Simulation summary

Cu1 Ni3 Zn4 (Pmm2) | r²SCAN | formation energy: -0.2 eV/atom
Hf6PdAu (Pm-3) | r²SCAN | shear modulus: 48 GPa | Young's modulus: 128 GPa
Ti2Cd2N (P-3m1), (0001) surface | r²SCAN | work function: 4.6 eV
Ac3Se4 (I-43d) | r²SCAN | magnetic moment: 0.0 μB/atom
Be7 Cu1 Zn4 (P$\bar{3}$m1) | r²SCAN | magnetic moment: 0.0 μB/atom
S1 Se1 (P3$_2$21) | G0W0@r²SCAN (with r²SCAN's spin-orbit coupling added) | computed least direct gap by G0W0 with spin-orbit coupling: 3.19 eV | computed excess of the least direct gap over the band gap by G0W0 with spin-orbit coupling: 0.22 eV
Ge1 Hf2 Te2 Tl1 (P6$_3$/mmc) | r²SCAN+rVV10 | formation energy: -0.7 eV/atom
C3 U1 Zr2 (C2/m) | r²SCAN | formation energy: -0.8 eV/atom
Ag4 Bi2 O5 (Pnna) | r²SCAN | volume: 17 Å³/atom [measured: volume = 16.22 Å³/atom (diffraction)]
(100)-oriented Al2 Cu1 Li1 O8 Zn4 surface (Pm) | r²SCAN | surface energy: 1.0 J/m2
Ca1 Li4 N6 Si2 Sr2 (Cm) | an estimate of Ce³⁺'s light (PBEsol ΔSCF and a learned potential's force constants) | estimated Stokes shift of Ce³⁺: 0.44 eV | estimated width of each of Ce³⁺'s two emission bands at 300 K: 274 meV
Cs1 N28 Si14 Ti3 W4 (P$\bar{6}$) | r²SCAN | bulk modulus: 78 GPa